Computed values

crystal & space group & system & functional & result & experiment \\
\hline
GaBP2 & P3m1 & - & PBEsol & lattice constant a 3.488 angstrom; c 5.911 angstrom; ρ$_{calc}$ 3.799 g/cm^3; mean NN distance 2.075 angstrom & - \\
Al$_9$Sr$_5$ & R$\bar{3}$m, no. 166 & -1% biaxial strain in the (0001) plane & PBE & lattice constant a 5.807 angstrom; c 35.88 angstrom; ρ$_{calc}$ 3.237 g/cm^3; mean NN distance 2.978 angstrom; shortest bond length from Al to its first coordination sphere 2.714 angstrom; distance from Al to its farthest first-shell neighbor 3.429 angstrom & unstrained Al9Sr5 (R-3m): a = 5.881, c = 35.71 Å (diffraction) \\
CaO$_6$Ru$_2$Sr & I$\bar{4}$2m, no. 121 & - & LDA & lattice constant a 5.453 angstrom; c 7.587 angstrom; ρ$_{calc}$ 6.269 g/cm^3; mean NN distance 2.032 angstrom & - \\
S$_2$Se$_2$SnTi & P3m1, no. 156 & - & PBE+D3(BJ) & lattice constant a 3.606 angstrom; c 11.67 angstrom; ρ$_{calc}$ 4.912 g/cm^3; mean NN distance 2.547 angstrom & - \\
wolframite-type FeO$_4$W & - & +2% uniaxial strain along [001] & PBEsol & lattice constant a 4.614 angstrom; b-axis length 5.625 angstrom; c 5.028 angstrom; ρ$_{calc}$ 7.728 g/cm^3; mean NN distance 1.900 angstrom; shortest bond length from W to its first coordination sphere 1.825 angstrom & FeO4W (P2/c): a = 4.725, b = 5.696, c = 4.95 Å (neutron powder diffraction, on the paper's own axes); unstrained FeO4W (ferberite, P2/c): density 7.5 g/cm³ (specific gravity) \\
CaPbHf2O6 & Amm2 & at 2.5 GPa & r2SCAN & lattice constant a 4.086 angstrom; b-axis length 8.027 angstrom; c 8.103 angstrom; ρ$_{calc}$ 8.749 g/cm^3; mean NN distance 2.124 angstrom; shortest bond length from Hf to its first coordination sphere 2.008 angstrom & - \\
ordered Ga$_{1.5}$Al$_{0.5}$O$_3$ & Cm, no. 8 & -1.6% biaxial strain in the (100) plane & PBE & lattice constant a 12.58 angstrom; b-axis length 3.007 angstrom; c 5.734 angstrom; ρ$_{calc}$ 5.215 g/cm^3; mean NN distance 1.845 angstrom; shortest bond length from Ga to its first coordination sphere 1.835 angstrom & - \\
GaInO$_6$Sc$_2$ & R3, no. 146 & -1.2% biaxial strain in the (0001) plane & PBEsol & lattice constant a 5.225 angstrom; c 14.32 angstrom; ρ$_{calc}$ 5.449 g/cm^3; mean NN distance 2.010 angstrom; shortest bond length from O to its first coordination sphere 1.953 angstrom; distance from O to its farthest first-shell neighbor 2.280 angstrom & - \\
Ti2HfO5 & Cm & -1.2% biaxial strain in the (001) plane & PBEsol & lattice constant a 9.692 angstrom; b-axis length 3.905 angstrom; c 9.641 angstrom; ρ$_{calc}$ 6.453 g/cm^3; mean NN distance 1.955 angstrom; shortest bond length from O to its first coordination sphere 1.839 angstrom & - \\
Cd$_4$S$_4$SeZn & Cm, no. 8 & +1.2% uniaxial strain along [010] & PBEsol & lattice constant a 13.51 angstrom; b-axis length 4.115 angstrom; c 9.998 angstrom; ρ$_{calc}$ 4.975 g/cm^3; mean NN distance 2.456 angstrom; shortest bond length from Se to its first coordination sphere 2.604 angstrom & - \\
In3AlSb4 & Pm & -1% uniaxial strain along [100] & PBE & lattice constant a 7.899 angstrom; b-axis length 4.625 angstrom; c 15.20 angstrom; ρ$_{calc}$ 5.135 g/cm^3; mean NN distance 2.790 angstrom; shortest bond length from Al to its first coordination sphere 2.705 angstrom & - \\
antiperovskite CFe$_3$Ga & - & no spin & PBEsol & lattice constant a 3.699 angstrom; ρ$_{calc}$ 8.178 g/cm^3; mean NN distance 2.003 angstrom & - \\
Co$_7$Ge$_7$PtSi & Cm, no. 8 & -3% biaxial strain in the (010) plane & PBEsol & lattice constant a 11.70 angstrom; b-axis length 6.797 angstrom; c 5.177 angstrom; ρ$_{calc}$ 9.228 g/cm^3; mean NN distance 2.314 angstrom; shortest bond length from Co to its first coordination sphere 2.279 angstrom & - \\
fluorite-type CoSi2 & Fm-3m & -1% uniaxial strain along [111] & PBEsol & lattice constant a 5.305 angstrom; ρ$_{calc}$ 5.122 g/cm^3; mean NN distance 2.288 angstrom; shortest bond length from Si to its first coordination sphere 2.288 angstrom; distance from Si to its farthest first-shell neighbor 2.300 angstrom; mean transverse strain ε$_{trans}$ 0.271 % & unstrained CoSi2 (cubic, Fm-3m): density 4.95 g/cm³; unstrained CoSi2 (fluorite, Fm-3m): a = 5.36 Å (298 K) \\
ordered GeS$_{0.25}$Se$_{1.75}$ & C2, no. 5 & +1% biaxial strain in the (010) plane & r2SCAN & lattice constant a 11.21 angstrom; b-axis length 5.925 angstrom; c 11.32 angstrom; ρ$_{calc}$ 4.305 g/cm^3; mean NN distance 2.341 angstrom; shortest bond length from S to its first coordination sphere 2.249 angstrom & - \\
ordered Hf$_{0.25}$Zr$_{0.75}$O$_2$ & P$\bar{4}$2m, no. 111 & +1% biaxial strain in the (001) plane & PBEsol & lattice constant a 5.111 angstrom; c 5.143 angstrom; ρ$_{calc}$ 7.170 g/cm^3; mean NN distance 2.074 angstrom; shortest bond length from Zr to its first coordination sphere 2.085 angstrom; strain component in the direction normal to (001) -0.411 % & - \\
CsCuCl3 & P63/mmc & - & PBEsol & lattice constant a 7.021 angstrom; c 5.870 angstrom; ρ$_{calc}$ 4.013 g/cm^3; mean NN distance 2.636 angstrom & a = 7.229, c = 6.149 Å (α, single crystal, 470 K, X-ray diffraction) \\
hexagonal FeGe & P6/mmm, no. 191 & spins ferromagnetic & PBEsol & lattice constant a 4.913 angstrom; c 3.989 angstrom; ρ$_{calc}$ 7.673 g/cm^3; mean NN distance 2.449 angstrom & FeGe (hexagonal, P6/mmm): a = 4.997 Å \\
IrNiPt$_2$Si$_2$ & R$\bar{3}$m, no. 166 & at 4 GPa & LDA & lattice constant a 3.325 angstrom; c 26.63 angstrom; ρ$_{calc}$ 13.63 g/cm^3; mean NN distance 2.368 angstrom; shortest bond length from Ir to its first coordination sphere 2.686 angstrom; distance from Ir to its farthest first-shell neighbor 2.686 angstrom & - \\
MgHgSe10 & C2/m & - & PBEsol & lattice constant a 9.790 angstrom; b-axis length 7.320 angstrom; c 8.455 angstrom; ρ$_{calc}$ 5.766 g/cm^3; mean NN distance 2.509 angstrom; β (conventional cell) 105.3 ° & - \\
Al$_2$AsN & Cm, no. 8 & - & r2SCAN & lattice constant a 12.89 angstrom; b-axis length 3.559 angstrom; c 6.117 angstrom; ρ$_{calc}$ 3.797 g/cm^3; mean NN distance 2.050 angstrom; β (conventional cell) 117.1 ° & - \\
phenacite-type Ge$_3$N$_4$ & - & -1% biaxial strain in the (0001) plane & PBE & lattice constant a 8.076 angstrom; c 3.139 angstrom; ρ$_{calc}$ 5.131 g/cm^3; mean NN distance 1.851 angstrom; shortest bond length from N to its first coordination sphere 1.846 angstrom; distance from N to its farthest first-shell neighbor 1.860 angstrom & unstrained Ge3N4 (phase not stated): density 5.25 g/cm³ (300 K); unstrained Ge3N4 (β, P63/m): a = 8.028, c = 3.077 Å \\
NbSe$_4$W & C2/m, no. 12 & +1% biaxial strain in the (100) plane & PBE+D3(BJ) & lattice constant a 25.78 angstrom; b-axis length 3.386 angstrom; c 5.861 angstrom; ρ$_{calc}$ 7.899 g/cm^3; mean NN distance 2.553 angstrom; shortest bond length from Se to its first coordination sphere 2.539 angstrom & - \\
NbSi$_6$V$_2$ & C222, no. 21 & - & PBE & lattice constant a 4.691 angstrom; b-axis length 8.052 angstrom; c 6.457 angstrom; ρ$_{calc}$ 4.947 g/cm^3; mean NN distance 2.511 angstrom & - \\
C$_3$NbTaTi & I4mm, no. 107 & - & r2SCAN & lattice constant a 3.137 angstrom; c 13.28 angstrom; ρ$_{calc}$ 9.091 g/cm^3; mean NN distance 2.175 angstrom; shortest bond length from C to its first coordination sphere 2.160 angstrom; distance from C to its farthest first-shell neighbor 2.297 angstrom & - \\
AlB$_3$N$_4$ & Pmm2, no. 25 & - & PBE+D3(BJ) & lattice constant a 2.639 angstrom; b-axis length 6.643 angstrom; c 4.705 angstrom; ρ$_{calc}$ 2.324 g/cm^3; mean NN distance 1.499 angstrom; shortest bond length from B to its first coordination sphere 1.366 angstrom & - \\
HfNi$_2$Si$_2$ & I4/mmm, no. 139 & - & PBEsol & lattice constant a 3.711 angstrom; c 9.603 angstrom; ρ$_{calc}$ 8.840 g/cm^3; mean NN distance 2.365 angstrom; shortest bond length from Ni to its first coordination sphere 2.240 angstrom; distance from Ni to its farthest first-shell neighbor 2.240 angstrom & - \\
GeMnNa$_2$O$_4$ & Pc, no. 7 & - & PBE+U & lattice constant a 5.512 angstrom; b-axis length 5.854 angstrom; c 9.050 angstrom; β (conventional cell) 127.4 ° & - \\
ferroelectric LiO$_3$Ta & - & - & PBEsol & lattice constant a 5.144 angstrom; c 13.78 angstrom; ρ$_{calc}$ 7.442 g/cm^3; mean NN distance 1.945 angstrom; shortest bond length from O to its first coordination sphere 1.922 angstrom; distance from O to its farthest first-shell neighbor 2.285 angstrom & a = 5.153, c = 13.767 Å (powder XRD), density 7.45 g/cm³ (3m, single crystal) \\
BaNbMn4O8 & P4/m & - & PBE+U & lattice constant a 6.554 angstrom; c 4.249 angstrom & - \\
Hf4ZrS2Se8 & P-3m1 & at 3 GPa & PBE+D3(BJ) & lattice constant a 3.641 angstrom; c 28.89 angstrom; ρ$_{calc}$ 7.513 g/cm^3; mean NN distance 2.615 angstrom; shortest bond length from S to its first coordination sphere 2.524 angstrom; distance from S to its farthest first-shell neighbor 2.524 angstrom & - \\
AuCuSn$_2$ & Pmma, no. 51 & - & PBEsol & lattice constant a 5.353 angstrom; b-axis length 4.208 angstrom; c 7.295 angstrom; ρ$_{calc}$ 10.06 g/cm^3; mean NN distance 2.675 angstrom & - \\